At the r²SCAN+rVV10 level, orthorhombic Tb7HfS12 (Pnnm, no. 58) shows a modulus of rigidity of 47 GPa and an E-modulus of 119 GPa. According to r²SCAN+U, Ba2Gd2Cu2Ti2O11 (Pmc21) has a modulus of rigidity of 74 GPa and an E-modulus of 188 GPa. At the r²SCAN+rVV10 level, monoclinic PbPtSe3 (P21/m, no. 11) shows a modulus of rigidity of 18 GPa and an E-modulus of 47 GPa. At the r2SCAN level, Ti6CuCd (Pm-3) shows a modulus of rigidity of 58 GPa and an E-modulus of 148 GPa. According to r²SCAN+rVV10, monoclinic Sc2Si2O7 (P21/c, no. 14) has a modulus of rigidity of 81 GPa and an E-modulus of 210 GPa. Experiment gives Sc2Si2O7 (beta (type C), C2/m) a Young's modulus of 229 GPa (ceramic, 300 K, nanoindentation). According to r2SCAN, half-Heusler ScPdBi has a modulus of rigidity of 41 GPa and an E-modulus of 108 GPa. At the r²SCAN+rVV10 level, NiAs-type ScTe shows a modulus of rigidity of 39 GPa and an E-modulus of 98 GPa. According to r2SCAN, CuNiTe2 (P-3m1) has a modulus of rigidity of 28.1 GPa and an E-modulus of 76.5 GPa. According to r2SCAN, orthorhombic GaAlO3 (Pna21, no. 33) has a modulus of rigidity of 94 GPa and an E-modulus of 245 GPa. According to r²SCAN+rVV10, monoclinic TlHg2Cl5 (P21/m, no. 11) has a modulus of rigidity of 6 GPa and an E-modulus of 15 GPa. According to r2SCAN, hexagonal LaZnSi (P-6m2, no. 187) has a modulus of rigidity of 63 GPa and an E-modulus of 149 GPa. According to r2SCAN, hexagonal CaGa2N2 (P-6m2, no. 187) has a modulus of rigidity of 96 GPa and an E-modulus of 232 GPa. At the r²SCAN+U level, orthorhombic CuScO3 (Pnma, no. 62) shows a modulus of rigidity of 87 GPa and an E-modulus of 228 GPa. According to r2SCAN, rhombohedral Hf2TiNbN4 (R-3m, no. 166) has a modulus of rigidity of 169 GPa and an E-modulus of 424 GPa. According to r2SCAN, NiCuSi4 (P4/mmm) has a modulus of rigidity of 21 GPa and an E-modulus of 61 GPa. According to r2SCAN, hexagonal ThIrSb (P63mc, no. 186) has a modulus of rigidity of 34 GPa and an E-modulus of 93 GPa.